Calculated properties

Within r²SCAN, trigonal CdScKF₆ (space group P312, No. 149) (remark: doubtful) is found to have a hole mass (harmonic mean over directions) of 7.250 m_e. Within r2SCAN+D3(BJ), monoclinic SnTeSe₄ (space group C2/m, No. 12) is found to have a lowest optical phonon at the zone centre (negative if imaginary) of 54.40 cm⁻¹. Within GGA-PBEsol, tetragonal In₅P₂Sb₃ (space group I4̄m2, No. 119) (remark: without LO-TO splitting) is found to have a top optical phonon of 286 cm⁻¹. Within r2SCAN+rVV10, As4Te4SeS (space group P2/m) is found to have a volume of 26.1 Å³ per atom. tetragonal BiYO₄ (space group I4₁/amd, No. 141) was studied in r²SCAN (remark: without LO-TO splitting), where its top optical phonon equals 716 cm⁻¹. Hg2Cu3S3Te2 (space group R3m) was studied in WC, where its density of states within about 0.2 eV of the Fermi level equals 0.619 states/eV per atom. orthorhombic Cu₂RaCl₆ (space group Immm, No. 71) (lattice fixed to that of RaAg₂Cl₆) was studied in PET-MAD-S 1.6 (machine-learned potential) (remark: without LO-TO splitting), where its top optical phonon equals 312 cm⁻¹. Ta4C2SiGe (space group P-6m2) was studied in PET-OMat-S (machine-learned potential), where its volume equals 14.1 Å³ per atom. Within PET-OMAD-S (machine-learned potential), monoclinic PbSnAu₄Sb₄ (space group C2/m, No. 12) is found to have a bulk modulus of 75 GPa. Measurements on PtS (P42/mmc) find an optical gap of 1.4 eV (at an unstated temperature, by diffuse reflectance). Within HSE, PtS (space group P42/mmc) is found to have a theoretical band gap of 1.67 eV. cubic PdCaTe (space group F4̄3m, No. 216) was studied in rVV10 (remark: without LO-TO splitting), where its top optical phonon equals 179 cm⁻¹. Within r²SCAN, orthorhombic Ga₄S₄TeSe (space group Imm2, No. 44) is found to have a density of 4.008 g/cm³, a lattice constant a of 6.920 Å, a lattice constant b of 7.110 Å, a lattice constant c of 10.33 Å, a mean distance from Te to its 2 nearest neighbours of 2.555 Å and a mean distance from Se to its 2 nearest neighbours of 2.359 Å. Ta3NbSe8 (space group R-3m) was studied in HSE06+D3(BJ) (remark: without LO-TO splitting), where its top optical phonon equals 310 cm⁻¹. Within PET-OMat-S (machine-learned potential), TiRh4Al3 (space group P4/mmm) is found to have a lowest optical phonon at the zone centre (negative if imaginary) of 115.2 cm⁻¹. tetragonal Ir₃Ti₂Ca (space group P4/mmm, No. 123) was studied in SevenNet-0 (machine-learned potential) (remark: without LO-TO splitting), where its top optical phonon equals 239 cm⁻¹. Within SCAN+rVV10, monoclinic SrAl₄O₇ (strontium dialuminate) (space group C2/c, No. 15) ((001)-plane biaxial strain: -1%) is found to have an energy relative to the unstrained cell of 1.993 meV/atom and a mean in-plane stress, positive in tension of -2.335 GPa. tetragonal PdPtAl₂ (space group P4/mmm, No. 123) was studied in HSE, where its elastic constant C13 equals 168.6 GPa, its elastic constant C33 equals 204.8 GPa, its elastic constant C44 equals 87.24 GPa and its Poisson's ratio (Hill average) equals 0.383. Within HSE12s, Y2MgAl (space group P4/mmm) is found to have a bulk modulus of 54 GPa. rhombohedral Al₄TiIr₂ (space group R3̄m, No. 166) (lattice fixed to that of Ir₂CuAl₄) was studied in DFT-LDA, where its theoretical band gap equals 0.00 eV. Within GGA-PBEsol, tetragonal Ni₂PtSc (space group P4/mmm, No. 123) (under 10 GPa) is found to have a density of states within about 0.2 eV of the Fermi level of 0.936 states/eV per atom, a mean Fermi velocity of 2.530 10⁵ m/s, a spin polarisation near the Fermi level of -19.32 % and a largest spin moment on one atom of 0.137 μB. Pt3Sn2S2 (space group R-3m) was studied in GGA-PBEsol, where its volume equals 19.8 Å³ per atom. Within HSE, cubic Ag₃TiSe₄ (space group P4̄3m, No. 215) is found to have a density of states within about 0.2 eV of the Fermi level of 0.490 states/eV per atom. Within PET-OMat-S (machine-learned potential), tetragonal Al₂Co₃Ta (space group P4/mmm, No. 123) is found to have a volume of 12.4 Å³ per atom. Within GGA-PBEsol, Cs3AsS3 (space group R3m) (remark: without LO-TO splitting) is found to have a top optical phonon of 359 cm⁻¹.